Computed values

MACE-MPA-0 (machine-learned potential) run on α-Ti (space group P63/mmc), -2.4% uniaxial strain along [1-100] finished: volume = 17 Å^3/atom; vs measured: unstrained Ti (P63/mmc): volume 17.66 Å³/atom (diffraction)
r2SCAN+rVV10 run on W3SnSe4Te4 (space group Pmm2) finished: ΔH_f = -0.1 eV per atom